DFT results

ordered Cd0.2Hg0.4Zn0.4Se [R3m, no. 160], using the CdHg2Zn2S5 cell parameters by r²SCAN (remark: without LO-TO splitting) -> highest Γ-point phonon frequency 270 cm-1
Al3NiPt4 [I4/mmm] by LDA -> theoretical band-gap energy 0.00 eV
Cu2BaO3 [Cmmm, no. 65] by LDA -> density of states within about 0.4 eV of the Fermi energy 0.301 states/eV per atom
RaPH [R3m, no. 160] by r²SCAN+D3(BJ) -> one-third of the trace of the high-frequency dielectric tensor 5.551, static refractive index n(0) averaged over directions 2.356
Ba2ZnMoO6 [Fm-3m] by LDA -> average volume per atom 12.7 Å³/atom
ordered Ba0.75Ca0.25 [Pmm2, no. 25] by PBEsol -> heat of formation 0.02 eV atom⁻¹
Al2In2N3As [Pmm2, no. 25] by optB88-vdW -> heat of formation -0.60 eV atom⁻¹
Ag4PdCa [F-43m, no. 216], (111)-plane biaxial strain: +1% by PBEsol -> density of states within about 0.2 eV of the Fermi energy 0.267 states/eV per atom, E_strained − E_unstrained 1.755 meV per atom, average in-plane stress (tensile positive) 1.489 GPa
InRh2Fe [P4/mmm, no. 123] by HSE06 -> bulk modulus K 188 GPa
Ni3C [R-3c, no. 167], uniaxially strained by +2% along [11-20], zero transverse strain by PBEsol -> density of states within about 0.2 eV of the Fermi energy 0.658 states/eV per atom, E_strained − E_unstrained 3.548 meV per atom, uniaxial tensile stress (negative in compression) 5.860 GPa
Fe3Co2 [C2/m, no. 12], (001)-plane biaxial strain: -1.2% by N12 -> density of states within about 0.2 eV of the Fermi energy 0.896 states/eV per atom, spin polarization P close to the Fermi level -58.95 %, largest atomic spin magnetic moment 2.486 μ_B, E_strained − E_unstrained 4.252 meV per atom, average in-plane stress (tensile positive) -4.885 GPa
kesterite Cu2ZnSnSe4 [I-4] by HSE06 -> theoretical min. direct gap 0.780 eV [measured: band gap = 1.0 eV]
BaPdO3 [P63mc] by PBEsol -> heat of formation -1.56 eV atom⁻¹
CuAlO2 [Pna21] by HSE06 (remark: without LO-TO splitting) -> highest Γ-point phonon frequency 835 cm-1 [measured: CuAlO2 (delafossite, R-3m): highest zone-centre phonon = 767 cm⁻¹ (powder, Raman spectroscopy)]
AlCuBe2Te4 [I-42m, no. 121] by r²SCAN+SOC -> theoretical band-gap energy 1.65 eV
Ga3LiAs2Te2 [P-4m2, no. 115] by HISS -> theoretical band-gap energy 1.77 eV
AlB2N3 [P3m1] by optPBE-vdW -> theoretical band-gap energy 3.27 eV
Sc2BaAs2 [I4/mmm, no. 139] by r²SCAN -> room-temperature resistivity 95.6 μΩ-cm
CuLuO2 [R-3m, no. 166] by HSE06 -> theoretical band-gap energy 3.85 eV
L12 Co3Ti [Pm-3m, no. 221], (110)-plane biaxial strain: -2.4% by r²SCAN (remark: doubtful) -> crystallographic density D_x 8.332 g/cm³, mean nearest-neighbour distance 2.475 Å, minimum distance from Co to its nearest neighbors 2.475 Å, maximum distance from Co to its first-shell neighbors 2.585 Å, out-of-plane strain normal to (110) 1.928 %
ZnBaGe [P63/mmc, no. 194] by HSE06 -> density of states within about 0.2 eV of the Fermi energy 0.151 states/eV per atom
AlIn2PAs2 [Cm, no. 8] by PBEsol -> heat of formation -0.29 eV atom⁻¹
zinc-blende Si0.5Ge0.5, (111)-plane biaxial strain: +1.5% by LDA -> E_strained − E_unstrained 5.623 meV per atom, average in-plane stress (tensile positive) 2.759 GPa
Mg3N2 [P-3m1] by LC-ωPBE -> average volume per atom 11.2 Å³/atom
Zn3PI3 [Pm, no. 6], under uniaxial strain of -3.6% in the [100] direction by r²SCAN+D4 (remark: without LO-TO splitting) -> highest Γ-point phonon frequency 390 cm-1
ZnPtMg [Pm, no. 6] by r²SCAN -> average volume per atom 15.3 Å³/atom
Bi4Se3O4 [Amm2, no. 38], (010) in-plane biaxial strain of -3.6%, no out-of-plane cell relaxation by SevenNet-0 (machine-learned potential) -> E_strained − E_unstrained 24.69 meV per atom, average in-plane stress (tensile positive) -5.776 GPa
CsPbBiBr6 [P312], on the lattice of CsPbBiCl6 by r²SCAN+D3(BJ) -> theoretical min. direct gap 3.342 eV
InZnAu4La [I-4m2, no. 119] by HSE06 -> bulk modulus K 103 GPa
InCu [P63/mmc, no. 194], under uniaxial strain of +1.5% in the [1-100] direction by r²SCAN -> lowest Γ-point phonon frequency excluding acoustic modes (imaginary reported as negative) 102.0 cm-1
Ag3K2CsSb2 [R-3m, no. 166], using the RbK2Ag3Sb2 cell parameters by PBEsol (remark: doubtful) -> one-third of the trace of the high-frequency dielectric tensor 9.460, static refractive index n(0) averaged over directions 3.076
BaSrPF [P4/nmm] by PBEsol -> lowest Γ-point phonon frequency excluding acoustic modes (imaginary reported as negative) 30.71 cm-1, one-third of the trace of the high-frequency dielectric tensor 6.253, static refractive index n(0) averaged over directions 2.501